Simulation summary

## Hg2Zn2TeSe3 in Cm, no. 8
r2SCAN results
average volume per atom: 27.4 Å3/atom

## Sn3Pb2Cd3S8 in Pmm2, no. 25
PBEsol results
average volume per atom: 22.7 Å3/atom

## GaInCa3 in Cmcm, no. 63
r2SCAN results
average volume per atom: 29.7 Å3/atom

## ordered Ir2Si0.75Ge0.25 in Pm, no. 6
HSE06 results
average volume per atom: 13.5 Å3/atom

## Mg2SnO4 in Pbam
SevenNet-l3i5 (machine-learned potential) results
average volume per atom: 11.5 Å3/atom

## AlAgO2 in I-42d, no. 122
MACE-MPA-0 (machine-learned potential) results
average volume per atom: 13.2 Å3/atom
lab value: AlAgO2 (P63/mmc): volume = 11.09 Å³/atom (diffraction)

## RuZr6Si2 in P-62m, no. 189
LDA results
average volume per atom: 18.7 Å3/atom

## RhAsSe in P213
r2SCAN results
average volume per atom: 17.7 Å3/atom

## Cr4Mo2V3 in P-3m1, no. 164
MACE-MPA-0 (machine-learned potential) results
average volume per atom: 13.1 Å3/atom

## CsAgS3 in C2/c
r2SCAN results
average volume per atom: 28.6 Å3/atom

## LuOBiS2 in P4/nmm
SevenNet-0+D3(BJ) (machine-learned potential) results
average volume per atom: 20.5 Å3/atom

## half-Heusler BiCoZr
r2SCAN+rVV10 results
average volume per atom: 19.5 Å3/atom

## Ga3AlAuCu3Zr4 in R3m, no. 160
PBEsol results
average volume per atom: 18.1 Å3/atom

## CaCsHClF in Pmmm, no. 47
MS0 results
average volume per atom: 24.4 Å3/atom

## WNi2Si3 in Pmc21
optPBE-vdW results
average volume per atom: 13.3 Å3/atom

## SnHgCu2Se4 in Amm2, no. 38
SevenNet-0 (machine-learned potential) results
average volume per atom: 25.7 Å3/atom
lab value: SnHgCu2Se4 (I-42m): volume = 24.25 Å³/atom (diffraction)

## Nb12Fe2PdRu in Fm-3
SevenNet-l3i5 (machine-learned potential) results
average volume per atom: 17.2 Å3/atom

## Ti2HfGeO8 in Cmmm, no. 65
SevenNet-0 (machine-learned potential) results
average volume per atom: 11.0 Å3/atom

## RuP in C2/m, no. 12
vdW-DF2 results
average volume per atom: 15.2 Å3/atom

## CoGa2 in Cmcm
PBEsol results
average volume per atom: 13.3 Å3/atom

## Ga2CdSiAs4 in I-42m, no. 121
PET-OMat-S (machine-learned potential) results
average volume per atom: 24.4 Å3/atom

## Mg6GeO8 in Fm-3m, no. 225
SCAN+rVV10 results
average volume per atom: 9.7 Å3/atom

## SnCa6GeO2 in Pmma, no. 51
PBEsol results
average volume per atom: 21.2 Å3/atom

## Zr3TiSe8 in P-3m1
r2SCAN+D3(BJ) results
average volume per atom: 24.6 Å3/atom

## 1T-TaS2 in P-3m1
r2SCAN+D3(BJ) results
average volume per atom: 19.3 Å3/atom
lab value: TaS2 (Fmm2): volume = 35.06 Å³/atom (diffraction)

## KHI2 in I4/mcm, no. 140
HSE06 results
average volume per atom: 36.1 Å3/atom

## La3LuO4Bi4S8 in I4mm, no. 107
SevenNet-0+D3(BJ) (machine-learned potential) results
average volume per atom: 22.0 Å3/atom

## In2Ag3La in P63/mmc, no. 194
r2SCAN results
average volume per atom: 22.7 Å3/atom

## WMoRb2Br12 in R-3m, no. 166
BEEF-vdW results
average volume per atom: 36.7 Å3/atom

## Ca2MgO3 in P-3m1
HSE06 results
average volume per atom: 12.3 Å3/atom

## Hf2ZrS3Se3 in Cm
HSE06+D3 results
average volume per atom: 24.4 Å3/atom

## TiCoSn in P63/mmc
r2SCAN+rVV10 results
average volume per atom: 15.2 Å3/atom
lab value: TiCoSn (F-43m): volume = 18.08 Å³/atom (diffraction)